First-principles data

| Formula | Space group | Case | Method | Remark | Result | experimental value |
|---|---|---|---|---|---|---|
| SnB<sub>2</sub>TiO<sub>6</sub> | R-3 | biaxial ε<sub>∥</sub> = -0.8%, (11-20) plane | HISS | - | computed smallest direct gap 3.600 eV | - |
| YBiO<sub>2</sub>I<sub>2</sub> | P4mm | biaxial ε<sub>∥</sub> = +2%, (001) plane | r²SCAN+D3(BJ) | - | strain normal to the (001) plane -1.856 % | - |
| LaSO<sub>3</sub>Cl | P2<sub>1</sub>/m | - | LDA | - | computed band gap 4.75 eV | - |
| Hf<sub>2</sub>TiPt<sub>9</sub> | P-3m1 | biaxial ε<sub>∥</sub> = -0.75%, (0001) plane | r2SCAN | without LO-TO splitting | highest zone-center phonon 199 cm⁻¹ | - |
| ThSi2-type yttrium disilicide | I4<sub>1</sub>/amd | uniaxial [100] strain of -3% | PBEsol | doubtful | energy relative to the unstrained cell 3.169 meV/atom | - |
| TiAu<sub>2</sub>Sn | P4/mmm | - | PBEsol | - | phonon-limited resistivity at 300 K 29.9 μΩ cm | - |
| MgHg<sub>2</sub>Zn<sub>2</sub>S<sub>5</sub> | R3m | - | PET-MAD-S 1.6 (machine-learned potential) | - | volume 22.7 Å³ per atom | - |
| LaCoNiP<sub>2</sub> | I-4m2 | biaxial ε<sub>∥</sub> = -1%, (001) plane | HSE06 | - | volume 15.9 Å³ per atom | - |
| SrAg<sub>2</sub>GaSi | I4mm | - | r2SCAN | - | phonon-limited resistivity at 300 K 15.4 μΩ cm | - |
| antifluorite lithium oxide | - | uniaxial [111] strain of +3% | LDA | - | hole mass (harmonic mean over directions) 1.374 m_e; energy relative to the unstrained cell 3.227 meV/atom; uniaxial stress, positive in tension 4.412 GPa | - |
| CsCl-type cobalt monosilicide | - | (001) biaxial strain, ε<sub>∥</sub> = -2.25%, ε<sub>⊥</sub> = 0 | HSE06 | without LO-TO splitting | highest zone-center phonon 317 cm⁻¹ | unstrained CoSi (P213): highest zone-centre phonon 420 cm⁻¹ (single crystal, infrared reflectivity) |
| La<sub>6</sub>As<sub>2</sub>SbBi<sub>3</sub> | C2/m | - | PET-MAD-S 1.6 (machine-learned potential) | - | shear modulus (Hill average) 30.03 GPa; Young's modulus (Hill average) 74.30 GPa; Poisson's ratio (Hill average) 0.237; longitudinal speed of sound in a polycrystal 3.508 km/s; transverse speed of sound in a polycrystal 2.059 km/s; elastic Debye temperature 210.1 K | - |
| BaZnAsH | P4/nmm | - | HSE06 | - | computed band gap 0.95 eV | - |
| LaZnSi | Imma | - | r2SCAN | - | electron-phonon coupling constant λ 0.327; electrons' mean free path at 300 K 6.366 nm | - |
| CsGeSbI6 | P312 | at 4 GPa | HSE06 | - | lattice constant a 7.572 Å; lattice constant c 7.206 Å; density 5.053 g/cm³; mean distance to the nearest neighbour 2.986 Å; shortest distance from Sb to its first shell of neighbours 2.960 Å; longest distance from Sb to its first shell of neighbours 2.960 Å | - |
| GaNbO4 | F-43m | -0.75% uniaxial strain along [110] | N12 | - | lowest optical phonon at the zone centre (negative if imaginary) 32.01 cm⁻¹; mean electronic relative permittivity 2.359; long-wavelength refractive index (mean over directions) 1.536 | - |